Crystal; Symmetry; Method; Rigidity modulus [GPa]; Modulus of elasticity [GPa]; experiment
LuCoSn; Pnma, #62; r²SCAN; 52; 128; -
Zr2Fe; I4/mcm, #140; r²SCAN; 19; 54; -
La5Os2O12; C2/m; r²SCAN; 60; 159; -
HfMoTc2; Fm-3m; r²SCAN; 114; 296; -
Ta4GaC3; P63/mmc; r²SCAN; 158; 393; -
ZrCuSiAs; P4/nmm, #129; r²SCAN; 83; 206; -
C40 niobium disilicide; P6222, #180; r²SCAN; 152; 357; shear modulus = 153.2 GPa (single crystal, resonant ultrasound spectroscopy), Young's modulus = 362.8 GPa (single crystal, resonant ultrasound spectroscopy)
ZrNi2Al5; I4/mmm, #139; r²SCAN; 95; 230; -
CaSc2O4; Pnma; r²SCAN; 92; 231; -
Hf3ZrO8; P2, #3; r²SCAN; 78; 205; -
chalcopyrite magnesium silicon arsenide; I-42d, #122; r2SCAN+rVV10; 32; 82; -
tripotassium hydrogen diselenate; C2/c, #15; r2SCAN+rVV10; 17; 42; -
aluminate sodalite Cd4Al6O12Te; -; r²SCAN; 34; 92; -
Sc3MnC4; Immm, #71; r²SCAN; 133; 315; -
Rh7Ir2; P-31m, #162; r²SCAN; 181; 452; -
Zr4TiN5; I4/m, #87; r²SCAN; 159; 396; -